{"compound": "InBNSb (11-20) surface", "space_group": "R3m", "system": "7.2 Å film", "method": "LDA", "average DOS within approximately ±0.2 eV of the Fermi level [states/eV per atom]": 0.213}
{"compound": "TaW3 (0001) surface", "space_group": "R-3m", "system": "3.7 Å film", "method": "r²SCAN", "average DOS within approximately ±0.2 eV of the Fermi level [states/eV per atom]": 1.102}
{"compound": "WGeSn", "space_group": "C2/m", "method": "PBEsol", "smallest interatomic separation [Å]": 2.667}
{"compound": "Ti2TaWN2 (110) surface", "space_group": "P4mm", "system": "6.5 Å film", "method": "PBEsol", "theoretical band gap Eg [eV]": 0.00}
{"compound": "orthorhombic LaTaO4", "method": "PBEsol", "cell parameter a [Å]": 3.944, "length of lattice vector b [Å]": 14.68, "c [Å]": 5.600, "calculated density [g/cm3]": 7.865, "mean nearest-neighbour distance [Å]": 2.021, "smallest interatomic separation [Å]": 1.909, "measured": "a = 3.948, b = 14.688, c = 5.679 Å (diffraction, on the paper's own axes)"}
{"compound": "ScInAl2O6", "space_group": "R3", "method": "PBEsol", "cell parameter a [Å]": 5.104, "c [Å]": 13.26}
{"compound": "Ni3Cu", "space_group": "I4/mmm", "method": "PBE", "volume [Å^3/atom]": 11.1}
{"compound": "Nb2CIn MAX phase", "system": "W_Nb center, 1 in 16", "method": "PBEsol", "average DOS within approximately ±0.4 eV of the Fermi level [states/eV per atom]": 0.443}
{"compound": "ScAlN2 (11-20) surface", "space_group": "P3m1", "system": "10.0 Å film", "method": "LDA", "ionisation energy [eV]": 4.40}
{"compound": "NaCl-type SrTe (110) surface", "system": "11.9 Å film", "method": "WC", "theoretical smallest direct gap [eV]": 1.550, "measured": "bulk SrTe (Fm-3m): smallest direct gap = 3.6 eV (optical spectroscopy)"}
{"compound": "w-BN (11-20) surface", "system": "7.6 Å film", "method": "PBE", "ionisation energy [eV]": 6.63}
{"compound": "InGaSe2 (110) surface", "space_group": "P4/mmm", "system": "8.6 Å film", "method": "PBE", "work function φ [eV]": 4.58}
{"compound": "Na2SeO4", "space_group": "Fddd", "method": "PBE0@PBE", "theoretical band gap Eg [eV]": 6.02}
{"compound": "NbWO4", "system": "(100) surface slab, about 10 Å thick ({110} on the underlying tetragonal axes), with S for the outermost O", "method": "PBEsol", "work function φ [eV]": 4.87}
{"compound": "Li2AgSn", "space_group": "Fm-3m", "system": "neutral Li_Sn center, 32-atom cell", "method": "r²SCAN", "mean outward NN displacement Δr around the defect [Å]": 0.009, "displacement d_max of the most displaced host atom [Å]": 0.031}
{"compound": "InGa2Se2S", "space_group": "Cm", "system": "ultrathin sheet, 1 layer", "method": "PBE", "harmonic average of the effective mass of holes over crystal directions [mₑ]": 2.541}
{"compound": "InGa2P2Sb", "space_group": "P3m1", "method": "PBEsol", "cell parameter a [Å]": 4.063, "c [Å]": 10.28}
{"compound": "LuSc3N4", "space_group": "R-3m", "system": "Zr_Sc center (site 1 of 2), 1 in 12", "method": "PBEsol", "cell parameter a [Å]": 3.205, "c [Å]": 31.42, "average distance from the dopant site to its 6 nearest neighbors [Å]": 2.238, "ΔV_atom/V_atom [%]": 0.175}
{"compound": "Al2GaAs3 (100) surface", "space_group": "I-4m2", "system": "8.0 Å film", "method": "TPSS", "theoretical smallest direct gap [eV]": 1.643}
{"compound": "Sc2In3AlN6 (010) surface", "space_group": "C2/m", "system": "9.6 Å film", "method": "PBEsol", "electron affinity [eV]": 3.61}
{"compound": "Ge5Si", "space_group": "P3m1", "system": "neutral Si_Ge center (site 2 of 5), 24-atom cell", "method": "PBEsol", "mean outward NN displacement Δr around the defect [Å]": -0.036, "displacement d_max of the most displaced host atom [Å]": 0.042}
{"compound": "In3Al2As2Sb3", "space_group": "Imm2", "method": "SevenNet-l3i5 (machine-learned potential)", "Voigt–Reuss–Hill shear modulus [GPa]": 17.70, "VRH Young's modulus [GPa]": 47.09, "Hill-averaged Poisson ratio": 0.330, "empirically predicted hardness HV [GPa]": 2.673, "speed of sound (longitudinal, polycrystalline) [km/s]": 3.786, "aggregate shear-wave velocity VS [km/s]": 1.908}
{"compound": "InSe", "space_group": "Cm", "method": "PET-OMat-S+D3(BJ) (machine-learned potential)", "volume [Å^3/atom]": 29.3}
{"compound": "Ga5PAs4", "space_group": "R3m", "method": "PBEsol", "cell parameter a [Å]": 3.973, "c [Å]": 48.59}